DFT results

Formula & Symmetry & System & Functional & Remark & Result & lab value \\
\hline
RhCoAl2 & Fm-3m, no. 225 & - & RPA@r2SCAN & - & ΔH_f -0.78 eV/atom & - \\
WRuAg2 & Cmcm, no. 63 & - & optB88-vdW & doubtful: it includes the strain energy of another functional's geometry & ΔH_f 0.50 eV/atom & - \\
VOs & Pm-3m, no. 221 & - & BLYP & - & ΔH_f -0.27 eV/atom & - \\
Zn2OS & I-42d, no. 122 & - & vdW-DF2 & - & Γ-point frequency of the computational cell's topmost phonon branch 406.9 cm-1 & - \\
Mn2BiS & R-3m & - & SevenNet-l3i5 (machine-learned potential) & - & bulk modulus 79 GPa & - \\
delafossite ScCuO2 & R-3m, no. 166 & ε_[0001] = -3.6%, uniaxial & PET-MAD-S 1.6 (machine-learned potential) & - & total energy per atom referenced to zero strain 17.46 meV per atom; uniaxial normal stress (compression negative) -11.81 GPa & - \\
HfIn6 & Fm-3m, no. 225 & - & WC & - & density of electronic states g(E) within roughly 0.2 eV on either side of the Fermi level 0.448 states/eV per atom & - \\
Ag2HgSiSe4 & I-42m & - & r²SCAN & - & lowest ω_opt(Γ) (< 0 if imaginary) 15.44 cm-1 & - \\
FeB & P-6m2, no. 187 & - & HSE06 & - & density of electronic states g(E) within roughly 0.2 eV on either side of the Fermi level 0.270 states/eV per atom; ⟨v_F⟩ 5.741 10⁵ m/s & - \\
HfZrPtSe6 & P3m1 & -1% biaxial strain in the (0001) plane & HSE06 & - & calculated bandgap 0.56 eV & - \\
C40 CrSi2 & P6222, no. 180 & (0001)-plane biaxial strain: -1% & r²SCAN & - & lowest ω_opt(Γ) (< 0 if imaginary) 211.6 cm-1; Tr(κ_L)/3 at room temperature 31.87 W m-1 K-1; phonon thermal conductivity perpendicular to the c-axis at room temperature 30.00 W m-1 K-1; c-axis lattice thermal conductivity at room temperature 35.60 W m-1 K-1; lattice thermal conductivity (κ_xx + κ_yy + κ_zz)/3 at room temperature with one isotope per element 34.36 W m-1 K-1 & unstrained CrSi2 (P6222): thermal conductivity 6.28 W/(m K), thermal conductivity 10.5 W/(m K) (single crystal, in the basal plane, 300 K, less the electrons' part), thermal conductivity 14.5 W/(m K) (single crystal, along c, 300 K, less the electrons' part) \\
NiRh2 & I4/mmm, no. 139 & - & PBEsol+SOC & - & density of electronic states g(E) within roughly 0.2 eV on either side of the Fermi level 1.740 states/eV per atom & - \\